| Crystal | Symmetry | Case | Theory | Remark | Result | observed |
|---|---|---|---|---|---|---|
| MoSSe | - | sheet | DFT-r2SCAN | - | IP 5.82 eV | - |
| LaVN2F2 | Imma | (110) slab, 10.7 Å film | DFT-PBEsol | - | mean nearest-neighbour distance 1.873 Å; film thickness (nucleus to nucleus) 10.18 Å; shortest interatomic distance d_min 1.637 Å | - |
| In2Ga2SSe3 | P3m1 | Vac(Se)^{0} center (site 1 of 3), under +1% of biaxial strain in the (0001) plane (on the ordered crystal's own axes), 32-atom cell, from the pure elements | r2SCAN+D4+SOC | doubtful: it includes the strain energy of another functional's geometry | energy of formation 2.37 eV | - |
| TaMo | - | (010) film, about 14 Å thick ({110} on the underlying cubic axes), with W for the outermost Ta | DFT-PBEsol | - | DOS near EF (about ±0.2 eV) 0.658 states/eV per atom | - |
| Zr4Al2CN | P-3m1 | Vac(N)^{0} center, 32-atom cell, from the pure elements | PET-OMat-S (machine-learned potential) | - | energy of formation 4.15 eV | - |
| AgBiCr2O8 | I-4 | - | MACE-MPA-0 (machine-learned potential) | - | mean atomic volume 13.3 Å^3/atom | volume 12.94 Å³/atom (diffraction) |
| Ga3AlAs3Sb | P3m1 | (11-20) slab, 4.1 Å film | PBE+D4 | - | IP 5.31 eV | - |
| Sr2N | R-3m | (11-20) slab, 9.5 Å film | DFT-PBE | - | DOS near EF (about ±0.2 eV) 0.399 states/eV per atom | - |